HCOOH* on Ru(0001) at an EtCp precoverage of 1.9 nm⁻², cell cross-section 1.59 nm^2 / RPBE//rev-vdW-DF2 (remark: the same calculation in rev-vdW-DF2 missed its lab check on clean surfaces) / adsorption energy ΔE_ads (exothermic negative): 0.10 eV
SiC (P63mc), 4H polytype, in shear on (10-11) along [-12-10], other stresses relaxed / DFT (PBEsol) (remark: the same calculation in r2SCAN missed its lab check) / ideal shear strength (ISS) taken as the first peak in true stress: 34.1 GPa
alpha-Ga2O3 (R-3c), Na on Ga's site, charge -2, no free-carrier scattering, 1e20 defects/cm³, averaged over directions / PBEsol (partly with r²SCAN force constants) + T-matrix and Boltzmann transport (remark: the same calculation in r2SCAN missed its lab check on dopants that give free carriers; the defect's scattering is probably a little low) / κL reduction at 300 K: 6.9 % / 300 K thermal resistivity rise due to defects: 4.9 m K/kW
Σ33 (714)[11-2] symmetric tilt grain boundary in fcc Al / r2SCAN meta-GGA (remark: this method missed its lab check) / grain boundary energy (γgb): 0.672 J m⁻² / V_exc per unit area: 0.42 Å
CCN adsorbed on Si-terminated IrSi(011) (axes b < a < c) / rev-vdW-DF2 / net Bader charge of the adsorbate: -1.50 e / Δφ on adsorption at 1.57 nm² per adsorbate: 0.09 eV / largest harmonic frequency of the adsorbed species: 1841 cm-1
amorphous Al2O3 with 7.2 OH per nm², reaction BuPO3H2 → O2P(OH)Bu* + H* (by O-H scission; BuPO3H2 = butylphosphonic acid), 1.11 nm² cell / optB88-vdW//r²SCAN+rVV10 (remark: not checked against measurements; one patch of a glass that a learned potential made; other bonds change too; the slab has a lower form) / ΔEr for forming the adsorbed products from the non-interacting reactants, with the surface annealed: -2.31 eV
bulk solid NiCl2 (R-3m), etch reaction NiCl2(s) + 2 HI(g) → NiI2(g) + 2 HCl(g) / rev-vdW-DF2//r²SCAN+rVV10 (remark: only r2SCAN+rVV10 has a lab check's verdict) / overall energy of reaction per atom etched: 1.49 eV
monoclinic HfO2(010) between W(110) electrodes with 5.6 more O per nm², Hf atom (bonded to 6 O at 1.99 to 2.11 Å; 2.9 Å into the monoclinic HfO2(010) from the electrode's outer plane) in a stack / r²SCAN ΔSCF (remark: atoms' shifts narrowly missed their lab check; one small model of the interface; a final state screened by an electron from the metal, up to 1 eV under the poorly screened one; the oxide's binding energies are probably too high) / Fermi-referenced Hf 4f binding energy of the solid minus the vacuum-referenced value for HfF4 gas: -8.44 eV
amorphous InGaZnO4, O atom (of a hydroxyl; neighbours Zn at 2.09 Å (which has 5 O), In at 2.18 Å (6 O), Zn at 2.28 Å (4 O); H at 0.972 Å; 0.97 Å from the defect) at interstitial H (charge -1; as a hydroxyl; nearest metals Zn at 2.6 Å, Zn at 2.7 Å, In at 2.7 Å, Ga at 3.1 Å and Ga at 3.3 Å) / LAK ΔSCF on r²SCAN geometries (remark: a learned potential made the glass; metals trap two of the electrons, and in HSE06 such forms are almost never as stable as charge +1; includes a lasting rearrangement of the glass; without the cell's charged background, about 0.2 eV higher per unit of positive charge) / O 1s binding energy relative to the average for oxygen in the defect-free film: 1.65 eV
single Cu adatom at an A step (with a square microfacet) of Pt(111) / r²SCAN+rVV10 (remark: this method missed its lab check on barriers; the slab's magnetism may be an artefact) / terrace migration energy for hopping, upper terrace: 0.200 eV / hopping activation energy along the base of the step: 0.618 eV / energy barrier for an adatom at the upper step edge to hop down to the lower terrace: 0.334 eV / Schwoebel barrier for hopping over the step edge (descent saddle less terrace saddle): 0.081 eV / Ea for step descent by exchange (initial state at the upper step edge): 0.608 eV / ES barrier for descent by exchange, E_saddle(step) − E_saddle(terrace): 0.355 eV
Y3WB7 (Cmcm, orthorhombic), a < c < b / r2SCAN meta-GGA / a-axis lattice constant: 3.468 Å / unit-cell parameter b: 15.998 Å / c: 9.484 Å [experiment: a = 3.467, b = 15.952, c = 9.475 Å (diffraction, on the paper's own axes)]
zirconium(IV) carbide (Fm-3m, cubic), vacancy-mediated Cu diffusion, C-site substitutional–vacancy pair, vacancy also on the C site / PBEsol on r²SCAN geometries (remark: not checked against measurements) / vacancy–solute binding energy, positive for attraction: 0.11 eV
amorphous oxide of In and Ga in the atomic ratio 3:1, O atom (bonded to 2 In and 1 Ga at 1.87 to 2.15 Å), undefected host, quenched structure no. 3 / HSE06 on r²SCAN geometries (remark: such values missed their lab check; a learned potential made the glass) / ¹⁷O QCC (C_Q): 5.86 MHz
gaseous MeSO3H, name: methanesulfonic acid / r²SCAN-D4//ωB97X-D3(BJ) (remark: this method's mean absolute error is over its lab check's limit) / IP_vert: 11.31 eV
elemental rhodium (Fm-3m, cubic), shear plane (110), shear direction [001], remaining stresses zero / r2SCAN meta-GGA (remark: run without spin, though a magnetic state lies lower at the highest stress; past the first instability in r2SCAN) / ΔV/V0 at shear strain γ = 14%: 2.0 % / ΔV/V0 at shear strain γ = 17.5%: 3.1 % / ΔV/V0 at shear strain γ = 21%: 4.4 % / ΔV/V0 at shear strain γ = 24.5%: 5.9 % / ΔV/V0 at shear strain γ = 28%: 7.5 % / ΔV/V0 at shear strain γ = 29.8%: 8.4 %
bulk ZnO (P63mc) in which lutetium occupies 6.25% of the zinc positions (impurity density 2.6×10²¹ cm⁻³), non-SOC calculation, ordered array of neutral impurities, host at its undoped r2SCAN lattice constants / HSE06 on r²SCAN geometries (remark: this method missed its lab check) / optical effective mass along the c axis (undoped host, rigid bands, same electron concentration): 0.538 mₑ / basal-plane (⊥ c) electron conductivity mass of the pristine host under equivalent rigid-band n-type doping: 0.557 mₑ